DFT results

Task: estimate the DFT-PBEsol result for CaVCrB6 in Imm2 (under biaxial strain of +1.6% in the (001) plane, other dimensions fixed).
Answer: calculated band gap 0.00 eV

Q: What does r²SCAN+D3(BJ) give for Cu4Sb4Se3STe4 in Pm (under biaxial strain of -1% in the (001) plane)?
A: The calculated band gap is 0.55 eV.

Task: estimate the hybrid DFT (HSE06) result for B1 indium(II) selenide (at p = 1.5 GPa).
Answer: calculated band gap 0.00 eV
In experiments on InSe (phase not stated) at ambient pressure, the band gap is 1.32 eV (0 K).

Task: estimate the hybrid DFT (HSE06) result for Sn2Te3 in R-3m (under biaxial strain of +3% in the (0001) plane).
Answer: calculated band gap 0.00 eV

Task: estimate the r²SCANh result for C5H10N2Se2 in C2/c.
Answer: calculated band gap 3.57 eV

Task: estimate the hybrid DFT (HSE06) result for SiSn in P-3m1 (uniaxially strained by -2% along [11-20]) (remark: doubtful).
Answer: calculated band gap 0.71 eV

Q: What does hybrid DFT (HSE06) give for rock-salt scandium monoselenide in Fm-3m?
A: The calculated band gap is 0.00 eV.

Task: estimate the DFT-PBEsol result for Y2TaNbSn2 in P-4m2 (shear strain of +4.5% between the [110] and [001] directions).
Answer: calculated band gap 0.00 eV

Q: What does rVV10 give for FeN3O3Br in P63mc (at 2 GPa)?
A: The calculated band gap is 1.04 eV.

Task: estimate the DFT-PBEsol result for LiBa2CuAs2 in P-6m2.
Answer: calculated band gap 0.38 eV

Task: estimate the SCAN result for Ru2CoSi in F-43m.
Answer: calculated band gap 0.00 eV

Q: What does hybrid DFT (HSE06) give for LaAlTeSe in Pm?
A: The calculated band gap is 0.72 eV.

Task: estimate the hybrid DFT (HSE06) result for Ti4NbW3Cu4 in P-1 (at p = 10 GPa).
Answer: calculated band gap 0.00 eV

Task: estimate the hybrid DFT (HSE06) result for In2Al3As4Sb in I-4m2.
Answer: calculated band gap 1.39 eV

Q: What does DFT (LDA) give for Pb3Cl2Br4 in P-3m1 (keeping the Sn3Cl2Br4 lattice)?
A: The calculated band gap is 2.40 eV.

Q: What does mBJ give for ilmenite-type zinc tin trioxide (ε = -3% along [0001], all other strain components zero)?
A: The calculated band gap is 3.39 eV.
Experiment gives unstrained ZnSnO3 (R-3) a band gap of 3.7 eV (powder, optical absorption).